epsilon-Bi2O3, +0.5% equibiaxial strain in (100)
functional: CHGNet 0.3.0 (machine-learned potential)
mean atomic volume: 17.4 Å^3/atom
experiment: unstrained Bi2O3 (Pccn): volume = 17.62 Å³/atom (293 K, diffraction)

In2AlN3 (P3m1)
functional: DFT (PBE)
mean atomic volume: 14.2 Å^3/atom

Sc3Fe4Ge4 (Immm)
functional: DFT (PBE)
mean atomic volume: 15.7 Å^3/atom

Zr4CoIr3Sb4 (P-43m)
functional: DFT (PBEsol)
mean atomic volume: 20.2 Å^3/atom

ordered AlP0.25As0.5Sb0.25 (Amm2)
functional: DFT (PBEsol)
mean atomic volume: 23.7 Å^3/atom

InNi2Sb (P-6m2)
functional: SevenNet-0 (machine-learned potential)
mean atomic volume: 17.4 Å^3/atom

CrN (I4/mmm), +2.4% biaxial strain in the (100) plane
functional: DFT (PBEsol)
mean atomic volume: 8.7 Å^3/atom
experiment: unstrained CrN (Fm-3m): volume = 8.92 Å³/atom (diffraction)

HfZr3O8 (Amm2), +3% biaxial strain in the (010) plane
functional: DFT (PBEsol)
mean atomic volume: 11.4 Å^3/atom

Ta2WMo2 (C2/m), +1% equibiaxial strain in (001)
functional: PET-MAD-S 1.6 (machine-learned potential)
mean atomic volume: 16.8 Å^3/atom

YAuO2 (P63/mmc)
functional: DFT (PBE)
mean atomic volume: 16.8 Å^3/atom

Sn2Si (P3m1)
functional: GFN1-xTB (tight binding)
mean atomic volume: 29.6 Å^3/atom

Ga2AlAs3 (P3m1)
functional: GFN1-xTB (tight binding)
mean atomic volume: 23.2 Å^3/atom